First-principles data

## cubic Ga2Sr6O (Fm-3m, no. 225)
MACE-MPA-0 (machine-learned potential) results
bulk modulus B: 22 GPa

## GeAs2Te4 (R-3m)
rev-vdW-DF2 results
atomic volume: 27.8 Å³/atom

## monoclinic ordered ZnS0.25Se0.75 (Pm, no. 6)
PET-MAD-S 1.6 (machine-learned potential) results
atomic volume: 22.0 Å³/atom

## cubic Be3MgSe4 (P-43m, no. 215), under biaxial strain of +1.5% in the (001) plane
GFN1-xTB (tight binding) results
atomic volume: 18.9 Å³/atom

## LiS (P63/mmc), +4.5% biaxial strain in the (0001) plane
MN15 results
calculated lowest direct band-gap energy E_dir: 4.697 eV

## orthorhombic TaSi3C4 (Amm2, no. 38)
GFN1-xTB (tight binding) results
lowest zone-centre optic mode frequency (negative when imaginary): 116.3 cm⁻¹

## Co5Al6 (Immm)
r2SCAN meta-GGA results
atomic volume: 12.1 Å³/atom

## tetragonal RhTa (P4/nmm, no. 129)
PBEsol+DMFT results
largest screened d-shell local moment in the paramagnetic phase: 0.066 μB
maximum short-time (τ = 0) d-shell moment: 1.244 μB
mass enhancement factor: 1.071

## rhombohedral GaHf2C (R3m, no. 160)
PET-OMat-S (machine-learned potential) results
atomic volume: 16.5 Å³/atom

## triclinic C28H12F4N4O2S2 (P-1, no. 2), 4 GPa
r2SCAN+D3(BJ) results
atomic volume: 9.3 Å³/atom
experimental value: C28H12F4N4O2S2 (P-1) at ambient pressure: volume = 11.58 Å³/atom (298 K, diffraction)

## rhombohedral Ge3Si4C3 (R3m, no. 160)
PET-MAD-S 1.6 (machine-learned potential) results
elastic tensor component C11: 134.5 GPa
elastic tensor component C12: 25.60 GPa
elastic tensor component C13: -14.10 GPa
elastic tensor component C33: 71.54 GPa
elastic tensor component C44: -22.31 GPa

## orthorhombic Sc2S2Se (Immm, no. 71)
DFT-LDA results
remark: doubtful: it includes the strain energy of another functional's geometry
ΔE_f: -1.95 eV atom⁻¹